DFT results

trigonal C1 N2 Ti2 V1 (P-3m1), uniaxially strained by -1.6% along [0001] by PET-MAD-S 1.6 (machine-learned potential) → cell volume per atom 9.4 Å³/atom
wurtzite GaN by SCAN → cell volume per atom 11.7 Å³/atom; vs measured: volume = 11.52 Å³/atom (diffraction)